First-principles data

Calculations on Sc₂YAl₃O₉ [Cmmm] with SevenNet-l3i5 (machine-learned potential) yield a formation energy per atom of -2.96 eV/atom.

With PET-OMAD-S (machine-learned potential), we obtain for HfZrW₃Ti₃Si₈ [Pmm2] (biaxial ε_∥ = +1.2%, (001) plane) a volume of 15.4 Å³ per atom.

With MACE-MPA-0 (machine-learned potential), we obtain for HfTiCN [R3m] a volume of 11.0 Å³ per atom.

Calculations on TaSi₅C₆ [P31m] with GFN1-xTB (tight binding) (remark: without LO-TO splitting) yield a highest Γ-point phonon frequency of 742 1/cm.

With DFT (PBEsol), we obtain for ZrHfN₂ [P4/mmm] a D_calc of 10.69 g/cm^3, a mean nearest-neighbour (NN) spacing of 2.260 angstrom, a lattice parameter a of 3.199 angstrom, a unit cell dimension c of 4.520 angstrom and a Hf-site bond length averaged over the 6 nearest neighbours of 2.261 angstrom.

With DFT (PBEsol), we obtain for Zr₆NbGeO₁₆ [C2] (remark: doubtful) a density of states within about 0.4 eV of the Fermi energy of 0.201 states/eV per atom.

With HSE06@PBE, we obtain for CdZn3S4 [Amm2] a calculated E_g^dir of 2.927 eV. When Cd0.25Zn0.75S (alloy, P63mc) is measured, the band gap is 3.2 eV (film, optical absorption).

Calculations on SnSi₃O₈ [C2] (biaxial ε_∥ = -2.4%, (001) plane) with HSE06@PBE yield a calculated bandgap of 5.38 eV.

With r2SCAN+D3(BJ)-ATM, we obtain for Ba₂AlSbO₆ [P4/mmm] an elastic tensor component C33 of 221.2 GPa, an elastic tensor component C44 of 135.1 GPa, a ν_H of 0.213, a polycrystalline longitudinal sound velocity of 6.776 km/s, a shear sound speed (polycrystalline) of 4.092 km/s and a Θ_D (elastic) of 576.4 K.

With optB88-vdW, we obtain for NiAl2 [P-3m1] (-2.4% uniaxial strain along [0001], other dimensions held) a density of states within about 0.2 eV of the Fermi energy of 0.396 states/eV per atom.

With PBE+U, we obtain for KIn₂CrF₁₀ [Pmma] a calculated gap between occupied and unoccupied bands at the sampled k-points (may overestimate the band gap, reported as 0 below 0.1 eV) of 3.33 eV.

Calculations on MoRu₂Al [Fm3̄m] (keeping the MoCo₂Al lattice) with r2SCAN+rVV10 yield a density of states within about 0.2 eV of the Fermi energy of 0.648 states/eV per atom and a mean Fermi speed of 3.336 10⁵ m/s.

With DFT (PBEsol), we obtain for B2 RuAl [Pm-3m] (remark: without LO-TO splitting) a highest Γ-point phonon frequency of 323 1/cm.

With PET-MAD-S 1.6 (machine-learned potential), we obtain for MgZnO2 [Pmn21] a lowest zone-center optical phonon frequency (negative if imaginary) of 79.24 1/cm.

With r2SCAN meta-GGA, we obtain for enargite-type Cu₃PS₄ (+6.75% [100]/[001] shear strain) (remark: without LO-TO splitting) a highest Γ-point phonon frequency of 495 1/cm. Measurements on unstrained Cu3PS4 (Pmn21) find a highest zone-centre phonon of 539 cm⁻¹ (298 K, A' mode, IR and Raman).

Calculations on KSbF6 [P42/mcm] with PBEsol+D3(BJ) yield a calculated E_g^dir of 5.009 eV.